Computed values

ScNiCu (Imma) / TM / density of states N(E) averaged over approximately EF ± 0.2 eV 0.584 states/eV per atom
LaCO₃F (P6̄2m) / r²SCAN / formation energy from the elements -2.95 eV atom⁻¹
delafossite AgInO₂, -1.2% uniaxial strain along [1-100] / HSE06 / atomic volume 14.7 Å^3/atom; vs measured: unstrained AgInO2 (R-3m): volume 14.63 Å³/atom (diffraction)
K₂ThSnSeS₃ (Pm) / r²SCAN / average distance between Se and its 6 nearest neighbours 3.116 Å / average distance between S and its 6 nearest neighbours 3.076 Å
beta-Y₂Si₂O₇ (C2/m) / HSE06 / calculated Eg 6.64 eV
Ti₂Te₅S (Pm) / rVV10 / density of states N(E) averaged over approximately EF ± 0.4 eV 0.366 states/eV per atom / frequency of the highest optical mode at Γ in the computed cell 312.7 cm-1 / alloy formation enthalpy from the P21/m parent compounds TiS₃ and TiTe₃ 23.13 meV per atom
NiAs-type TiAs, at 6 GPa / vdW-DF3-opt1 / atomic volume 16.6 Å^3/atom
Pd₄AuSn (C2/m), -0.75% uniaxial strain along [001] / HSE06 (remark: without LO-TO splitting) / ω_max(Γ) 198 cm-1
AgHS (Aem2), -1.5% biaxial strain in the (100) plane / evGW0@PBEsol / calculated smallest valence-to-conduction band gap at the same k-point 3.784 eV
K₅PS (P4/mmm) / PBEsol / average electron effective mass 0.21 mₑ
TeO₂ (C2), +3% biaxial strain in the (100) plane, other dimensions held / r²SCAN / calculated Eg 3.55 eV; vs measured: unstrained TeO2 (amorphous): optical gap 3.37 eV
HgSnS₂ (R3̄m) / PET-OMat-S (machine-learned potential) / formation energy from the elements -0.20 eV atom⁻¹
LaAu2Si2 (I4/mmm) / HSE06 / formation energy from the elements -0.56 eV atom⁻¹
Li2RaSiS4 (I-42m) / r²SCAN / formation energy from the elements -1.58 eV atom⁻¹
corundum V2O3 (R-3c), -2% biaxial strain in the (10-10) plane / MGGAC / net magnetization 0.80 Bohr magnetons per atom
AlFBrI (R3m) / HSE06+D3 / lowest zone-center optical phonon frequency (negative if imaginary) -185.6 cm-1